Computed values

compound & symmetry & system & functional & remark & result & measured \\
\hline
gold difluoride (AuF$_{2}$) & Pbca, #61 & - & r²SCAN+rVV10 & doubtful & density of states within about 0.4 eV of the Fermi level 0.372 states/eV per atom; highest zone-centre vibration of the computed cell 500.1 cm⁻¹ & - \\
shandite-type Ni3Sn2S2 & R-3m & +2% biaxial strain in the (11-20) plane & DFT-PBEsol & - & density of states within about 0.2 eV of the Fermi level 0.536 states/eV per atom; energy relative to the unstrained cell 5.626 meV/atom; mean in-plane stress, positive in tension 2.780 GPa & - \\
TaPtSi$_{2}$ & P4/mmm, #123 & - & AM05 & - & density of states within about 0.2 eV of the Fermi level 0.493 states/eV per atom; mean Fermi velocity 5.484 10⁵ m/s & - \\
Ta$_{2}$V$_{2}$CN$_{3}$ & C2/m, #12 & - & DFT-PBEsol & - & volume 9.6 Å³/atom & - \\
FePt2Ni & Cmmm & -1% biaxial strain in the (001) plane & EAM (force field) & - & volume 12.6 Å³/atom & - \\
SnSi$_{5}$C$_{6}$ & P3m1, #156 & under biaxial strain of +0.75% in the (10$\bar{1}$0) plane & GFN1-xTB (tight binding) & - & volume 11.7 Å³/atom & - \\
HfSi$_{2}$O$_{6}$ & C2, #5 & - & DFT-r2SCAN & doubtful: it includes the strain energy of another functional's geometry & energy of formation -3.22 eV/atom & - \\
Cs4BiNbCl12 & P-3m1 & - & MACE-MPA-0 (machine-learned potential) & - & volume 40.2 Å³/atom & - \\
silver cobalt oxide (AgCoO$_{2}$) & P4/mmm, #123 & at a pressure of 16 GPa & DFT-PBEsol & not the ground state & density of states within about 0.2 eV of the Fermi level 1.163 states/eV per atom; mean Fermi velocity 2.082 10⁵ m/s; spin polarisation near the Fermi level -73.88 %; largest spin moment on one atom 2.528 μB & - \\
WReSe$_{4}$ & - & freestanding sheet & optB88-vdW & - & density of states within about 0.2 eV of the Fermi level 0.429 states/eV per atom & - \\
C14 ScFe$_{2}$ & P6$_{3}$/mmc, #194 & NSP calculation & DFT-PBEsol & - & density of states within about 0.4 eV of the Fermi level 1.518 states/eV per atom; energy relative to the ferromagnetic start 88.07 meV per Fe atom & - \\
rock-salt aluminum phosphide & - & - & DFT-PBEsol & - & density 3.016 g/cm³; mean distance to the nearest neighbour 2.518 Å; lattice constant a 5.035 Å; mean distance from the Al site to its 6 nearest neighbours 2.518 Å & AlP (cubic, F-43m): density = 2.4 g/cm³ (300 K) \\
KBe$_{3}$NiF$_{9}$ & P$\bar{6}$c2, #188 & - & PBE+U & - & volume 13.3 Å³/atom & - \\
tetragonal hafnium oxide & - & under biaxial strain of -2% in the (110) plane & revPBE & - & volume 11.2 Å³/atom & unstrained HfO2 (P21/c): volume = 11.53 Å³/atom (diffraction) \\
W$_{2}$MoReS$_{8}$ & P$\bar{6}$m2, #187 & +3% shear, axes [1$\bar{1}$00] and [11$\bar{2}$0] & GFN1-xTB (tight binding) & - & density of states within about 0.4 eV of the Fermi level 0.221 states/eV per atom; energy relative to the unstrained cell 2.198 meV/atom; shear stress 1.398 GPa & - \\
ZrPtS$_{4}$ & - & freestanding sheet, uniaxial ε = +0.8% along the shortest lattice translation & revPBE & - & electron affinity 5.17 eV & - \\
GeBi$_{2}$Te$_{4}$ & - & freestanding sheet & LAK & - & electron affinity 4.05 eV & - \\
MgZnTi$_{2}$O$_{6}$ & R3, #146 & under biaxial strain of +0.5% in the (0001) plane & PBE+U & - & calculated smallest direct gap 3.858 eV & - \\
InGaPAs & R3m, #160 & under biaxial strain of +0.5% in the (0001) plane & DFT-PBE & - & energy relative to the unstrained cell 0.462 meV/atom; mean in-plane stress, positive in tension 0.648 GPa & - \\
cerium hexaboride (CeB$_{6}$) & Pm$\bar{3}$m, #221 & +1% uniaxial deformation along [111] & PBEsol+D3(BJ) & doubtful & density of states within about 0.2 eV of the Fermi level 0.691 states/eV per atom; spin polarisation near the Fermi level 59.06 % & - \\
MgZn2O3 & P21/m & - & HSEsol & doubtful: it includes the strain energy of another functional's geometry & energy relative to the P2/m order 0.616 meV/atom & - \\
RuCoRh & P3m1, #156 & - & SCAN & - & net moment 0.70 μB/atom & - \\
CoPtCu$_{6}$ & P$\bar{6}$m2, #187 & under biaxial strain of -0.75% in the (0001) plane & MACE-MPA-0 (machine-learned potential) & - & volume 12.3 Å³/atom & - \\
CdZn$_{2}$Te$_{3}$ & Cm, #8 & 39% unlike-species pairs, Cm ordering & DFT-PBE & - & energy relative to the Cm order with 44% unlike pairs -2.221 meV/atom & - \\